DFT results

At the r²SCAN level, gallium nitride(10-10) surface (13.8 Å film) shows a CBM depth below vacuum of 3.81 eV. Measurements on it find an electron affinity of 4.06 eV ((10-10) face, scanning tunnelling spectroscopy in vacuum).
At the r²SCAN level, a neutral Se vacancy (site 1 of 2) in Cd2SSe (R3m) (32-atom cell) shows a mean outward NN displacement Δr around the defect of -0.300 Å and a maximum change in position of a host atom of 0.714 Å.
According to r2SCAN+rVV10, nickel monosilicide(010) surface (Pmmn, orthorhombic) (4.9 Å film) has a work function φ of 4.71 eV. In experiments on NiSi (Pnma), the work function is 4.82 eV.
At the GGA-PBEsol level, a neutral Ge-on-Ti antisite in ordered TiSi<sub>0.5</sub>Ge<sub>0.5</sub> (P2/m, monoclinic) (under +1.5% of biaxial strain in the (001) plane (on the ordered crystal's own axes), 24-atom cell) shows a DOS within ~0.4 eV of E<sub>F</sub> of 0.612 states/eV per atom.
According to PET-OMAD-S (machine-learned potential), La<sub>3</sub>In<sub>4</sub>Ga (I4/mcm, tetragonal) has a frequency of the highest optical mode at Γ in the computed cell of 156.8 cm-1.
According to PBE+D3(BJ), a 2D form of CdTeMoO<sub>6</sub> (P-42<sub>1</sub>m, tetragonal) (1 layer) has a cleavage energy E<sub>cl</sub> of 0.53 J m⁻².
According to GGA-PBEsol, a Li-for-Au substitution (6-fold site) in Cs<sub>4</sub>Au<sub>7</sub>Sn<sub>2</sub> (R-3m, rhombohedral) (1 in 14) has a unit-cell edge length a of 6.901 Å, a c-axis lattice parameter of 29.04 Å, a mean distance between the dopant and its 6 nearest neighbours of 2.746 Å and a ΔV<sub>atom</sub>/V<sub>atom</sub> of 0.466 %.
At the GGA-PBEsol level, TiNbSi2 (Immm) shows a formation energy of -0.54 eV atom⁻¹.
At the LDA level, L12 AlFe<sub>3</sub>(111) surface (Pm-3m, cubic) (4.2 Å film) (remark: doubtful: it includes the strain energy of another functional's geometry) shows a surface energy per unit area of 2.46 J m⁻².
According to PW91, the (110) surface of HfNF (F-43m) (16.3 Å film) has a CBM depth below vacuum of 1.80 eV.
At the rev-vdW-DF2 level, a Cr-for-Mo substitution in ordered W<sub>0.5</sub>Mo<sub>0.5</sub>S<sub>2</sub> (P-6m2, hexagonal) (1 in 4) (remark: doubtful) shows a unit-cell edge length a of 3.155 Å, a c-axis lattice parameter of 12.34 Å, a mean distance between the dopant and its 6 nearest neighbours of 2.329 Å and a ΔV<sub>atom</sub>/V<sub>atom</sub> of -1.129 %.
At the r²SCAN level, wurtzite aluminum antimonide(11-20) surface (P6<sub>3</sub>mc, hexagonal) (8.7 Å film) shows a calculated lowest direct bandgap of 1.615 eV. Experimentally, AlSb (F-43m) has a smallest direct gap of 2.22 eV (single crystal, 300 K, p-type, electroreflectance).
According to MEAM (force field), the (0001) surface of Fe4Co (R-3m) (8.2 Å film) has a surface energy per unit area of 2.72 J m⁻².
According to GGA-PBE, Zn<sub>5</sub>HgS<sub>4</sub>Se<sub>2</sub> (Cm, monoclinic) has a cell volume per atom of 22.7 Å³ per atom.
According to PET-OMAD-S (machine-learned potential), Zr2Hf2CN3 (I4/mmm) has a shear modulus (VRH average) of 153.7 GPa, an E<sub>Hill</sub> of 380.8 GPa, a frequency of the highest optical mode at Γ in the computed cell of 595.4 cm-1 and a formation energy referenced to the P4/mmm phases of ZrHfN<sub>2</sub> and ZrHfC<sub>2</sub> of -40.93 meV/atom.
According to mBJ, CdInAlO<sub>4</sub> (R3m, rhombohedral) has a calculated largest gap near E<sub>F</sub> of 2.732 eV and a calculated energy gap between occupied and unoccupied states of 2.732 eV.
According to GGA-PBE, a slab cut parallel to the (0001) plane of Mg<sub>3</sub>Au (about 13 Å thick, with Ag for the outermost Mg) has a mean nearest-neighbor separation of 2.705 Å, a vertical distance between the top and bottom atoms of 11.07 Å and a minimum distance d<sub>min</sub> from a substitution site to any atom in the rest of the slab of 2.696 Å.
At the LDA level, ordered W<sub>0.25</sub>Mo<sub>0.75</sub> (R-3m, rhombohedral) shows a DOS within ~0.2 eV of E<sub>F</sub> of 0.583 states/eV per atom and an average band velocity magnitude at E<sub>F</sub> of 7.622 10⁵ m/s.
At the PBE+D3(BJ) level, a neutral native Bi interstitial in bismuth telluride (R-3m, rhombohedral) (under -2.25% of biaxial strain in the (0001) plane, 35-atom cell, Bi-rich) shows a ΔE<sub>f</sub> of 2.96 eV.
At the LDA level, a 2D form of ordered Mg<sub>0.5</sub>Cd<sub>0.5</sub>Cl<sub>2</sub> (P2/c, monoclinic) (1 layer) shows a CBM depth below vacuum of 4.02 eV.
According to GGA-PBEsol, the neutral S vacancy in B<sub>2</sub>CS (R3m, rhombohedral) (28-atom cell, from the pure elements) has a ΔE<sub>f</sub> of 2.48 eV.
According to LDA, 1T-titanium diselenide (P-3m1, trigonal) has a formation energy of -1.18 eV atom⁻¹.
At the PET-OMat-S (machine-learned potential) level, ordered PbSe<sub>0.5</sub>Te<sub>0.5</sub> (R-3m, rhombohedral) shows a cell volume per atom of 32.6 Å³ per atom.
According to PBE+D3(BJ), an As-for-Te substitution in Sb<sub>2</sub>Se<sub>2</sub>Te (R3m, rhombohedral) (1 in 7) has a substitutional energy of 0.68 eV.
At the GGA-PBEsol level, the neutral Al vacancy in ordered Al<sub>0.75</sub>Ga<sub>0.25</sub>As (P-43m, cubic) (32-atom cell) (remark: doubtful: the moment doesn't fit the electron count, so bands are partly filled on this k-mesh) shows a calculated largest gap near E<sub>F</sub> of 0.680 eV and a calculated energy gap between occupied and unoccupied states of 0.000 eV. Measurements on undoped Al0.75Ga0.25As (alloy, F-43m) find a band gap of 2.0 eV (300 K, indirect, Schottky barrier photoresponse).
At the GGA-PBEsol level, the (10-10) surface of NiAs-type BiNi (P63/mmc) (7.1 Å film) shows a surface energy per unit area of 0.89 J m⁻².
According to r²SCAN, ordered NbAs<sub>0.5</sub>P<sub>0.5</sub>(010) surface (Imm2, orthorhombic) (8.5 Å film) (remark: doubtful: it includes the strain energy of another functional's geometry) has a surface energy per unit area of 2.67 J m⁻².
According to MACE-MPA-0 (machine-learned potential), neutral H at an interstitial site in ordered Ba<sub>0.5</sub>Sr<sub>0.5</sub>TiO<sub>3</sub> (P4/mmm, tetragonal) (30-atom cell, from the pure elements) has a ΔE<sub>f</sub> of 2.18 eV.
According to SevenNet-0 (machine-learned potential), the neutral C vacancy (site 1 of 2) in ordered Si<sub>2.5</sub>Ge<sub>0.5</sub>C<sub>2</sub> (Cm, monoclinic) (30-atom cell, from the pure elements) has a ΔE<sub>f</sub> of 1.59 eV.
At the GGA-PBE level, the (001) surface of pyrite-type NiS2 (Pa-3) (5.5 Å film) (remark: doubtful: it includes the strain energy of another functional's geometry) shows a surface energy per unit area of 0.23 J m⁻².
At the GGA-PBE level, AlBN<sub>2</sub> (P3m1, trigonal) shows a cell volume per atom of 8.4 Å³ per atom.
At the PBE0 level, ordered Sc<sub>0.5</sub>In<sub>0.25</sub>Al<sub>0.25</sub>N(11-20) surface (R-3m, rhombohedral) (7.9 Å film) shows an ionisation energy of 4.70 eV.